SOGGA gives Cu2HgSiTe4 [Pmn21] an average volume per atom of 27 Å^3/atom.
SevenNet-0 (machine-learned potential) predicts that Au3NbTe4 [#46] has an average volume per atom of 30 Å^3/atom.
B1WC gives monoclinic arsenic telluride a calculated band-gap energy of 0.9 eV. In experiments on it, the band gap is 0.46 eV (alpha, monoclinic).
LAK gives AgZn5 [Cmmm] (remark: doubtful: it includes the strain energy of another functional's geometry) an enthalpy of formation of 0.1 eV/atom.
vdW-DF3-opt2 gives Pt3Ag2Cu2 [#107] a DOS near EF (about ±0.2 eV) of 0.654 states/eV per atom.
DFT-PBEsol predicts that TiTa2SnC4 [#160] has a DOS near EF (about ±0.2 eV) of 0.141 states/eV per atom.
DFT (LDA) predicts that TiMoWO9 [#99] has a net spin moment of 0.0 μB per atom.
DFT (r2SCAN) gives SrLaZn2Si2 [#51] an average volume per atom of 23 Å^3/atom.
DFT (r2SCAN) gives ZrGe2 (zirconium digermanide) [#129] a DOS near EF (about ±0.2 eV) of 0.776 states/eV per atom and a structural energy difference relative to the P6222 form of 130.2 meV/atom.
DFT-PBEsol predicts that RbKNaSb [#186] has an average volume per atom of 38 Å^3/atom.
PET-OMat-S (machine-learned potential) gives Ni2AgSn2 [#156] an average volume per atom of 17 Å^3/atom.
r2SCAN+SOC gives WCr2PtN [#123] a net spin moment of 0.0 μB per atom.